DFT results

At the DFT (PBEsol) level, NbZr2GeO8 in P-4m2 shows a density ρ of 6.109 g/cc, a mean nearest-neighbour distance of 2.000 angstrom, an a of 3.523 angstrom, a cell length c of 10.43 angstrom and an avg. NN distance at the Nb site (4 neighbors) of 1.988 angstrom. According to DFT (PBE), Nb2ZrMoO8 in Pmm2 (remark: doubtful: it includes the strain energy of another functional's geometry) has an enthalpy of formation of -2.45 eV atom⁻¹. According to r²SCAN+D3(BJ), Cd$_6$S$_3$SeTe$_2$ in P3m1 (remark: doubtful: the gap is so narrow that the bands may be inverted) has a conduction-band effective mass of 0.11 m_0. At the RPBE level, LaMnSi$_2$ in Cmcm (+3.6% biaxial strain in the (100) plane) shows a DOS within ~0.2 eV of E$_F$ of 0.398 states/eV per atom, a spin polarization near E$_F$ of -8.49 % and a maximum spin magnetic moment on a single atom of 2.016 Bohr magnetons. When unstrained LaMnSi2 (Cmcm) is measured, the ordered moment is 2.07 μB (for Mn, 2 K, neutron powder diffraction). At the PET-OMat-S (machine-learned potential) level, Al2Cu in P-3m1 (+4.5% biaxial strain in the (11-20) plane, other dimensions held) (remark: without LO-TO splitting) shows an ω$_{max}$(Γ) of 266 cm^-1. At the DFT (PBEsol) level, NiMn$_2$S$_4$ in Fd$\bar{3}$m shows a density ρ of 4.730 g/cc, a mean nearest-neighbour distance of 2.178 angstrom, an a of 9.411 angstrom and an avg. NN distance at the Mn site (6 neighbors) of 2.301 angstrom. At the PET-OMat-S (machine-learned potential) level, Pb2Hg3S4Se in Imm2 shows an enthalpy of formation of -0.22 eV atom⁻¹. At the rVV10 level, Pb$_2$Ga$_2$Te$_5$ in P$\bar{3}$m1 shows a density ρ of 6.981 g/cc, a mean nearest-neighbour distance of 3.066 angstrom, an a of 4.405 angstrom, a cell length c of 16.87 angstrom and an avg. NN distance at the Pb site (6 neighbors) of 3.253 angstrom. According to PET-OMAD-S (machine-learned potential), YAgOSe in R3m has an atomic volume of 18.0 Å³/atom. At the DFT (PBE) level, CuSnO2 in Imma (remark: not the ground state) shows a density ρ of 4.673 g/cc, a mean nearest-neighbour distance of 2.032 angstrom, an a of 5.414 angstrom, a unit-cell edge length b of 5.486 angstrom, a cell length c of 10.26 angstrom and an avg. NN distance at the Cu site (4 neighbors) of 1.955 angstrom. According to GFN1-xTB (tight binding), SiGe in P3m1 (+2% uniaxial strain along [0001]) has an E(ε) − E(0) of 3.469 meV atom⁻¹ and a stress along the uniaxial loading direction (positive for tension) of 2.400 GPa. At the DFT (PBE) level, Fe$_6$GeAs in R$\bar{3}$m (on the lattice of Ru6GeAs) shows a calculated electronic band gap of 0.00 eV. At the DFT-LDA level, a free-standing 2D crystal of AgBiCl$_4$ shows a calculated electronic band gap of 1.56 eV. At the r2SCAN meta-GGA level, cubic BaZrO$_3$ in Pm$\bar{3}$m (started as Amm2) shows a total (electronic + ionic) dielectric constant of 53.8. Measurements on BaZrO3 (Pm-3m) find a static permittivity of 40 (perovskite, ceramic). At the PBE+SOC level, NaLiBa$_2$Pd$_2$H$_6$ in P$\bar{3}$m1 shows an enthalpy of formation of -0.53 eV atom⁻¹. According to r2SCAN meta-GGA, In$_2$GaAlO$_6$ in Cm (-2.4% biaxial strain in the (100) plane) has an atomic volume of 11.4 Å³/atom. According to MACE-MPA-0 (machine-learned potential), ilmenite-type ZnSiO$_3$ in R$\bar{3}$ has an atomic volume of 9.3 Å³/atom. In the lab, ZnSiO3 (C2/c) shows a volume of 11.05 Å³/atom (diffraction). According to HSE06 hybrid DFT, Si$_4$N$_4$SO in Cm has a calculated smallest direct gap of 6.255 eV. At the TPSS level, cubic SrTiO$_3$ in Pm$\bar{3}$m shows a calculated electronic band gap of 2.10 eV. In the lab, it shows a band gap of 3.2 eV (powder, photoelectrochemical photocurrent spectrum). At the PET-OMAD-S (machine-learned potential) level, NbWSi$_4$ in C2/m (-0.75% uniaxial strain along [010]) shows an E(ε) − E(0) of 0.589 meV atom⁻¹ and a stress along the uniaxial loading direction (positive for tension) of -1.856 GPa. At the DFT (PBEsol) level, PtPd$_2$NiGe$_4$ in Pm (-4.5% biaxial strain in the (001) plane) shows a DOS within ~0.2 eV of E$_F$ of 0.361 states/eV per atom, an E(ε) − E(0) of 44.21 meV atom⁻¹ and an average in-plane stress (σ$_{xx}$ + σ$_{yy}$)/2 (tensile > 0) of -10.43 GPa. According to CHGNet 0.3.0+D3(BJ) (machine-learned potential), 1T-HfSe$_2$ in P$\bar{3}$m1 has a bulk modulus K of 30 GPa. At the DFT (PBE) level, HfSi$_3$CGe$_3$ in Pmm2 (remark: doubtful: it includes the strain energy of another functional's geometry) shows an enthalpy of formation of 0.10 eV atom⁻¹. At the DFT-LDA level, SnSi$_3$C$_4$ in P$\bar{4}$3m (+0.8% uniaxial strain along [111]) shows a conduction-band effective mass of 0.57 m_0.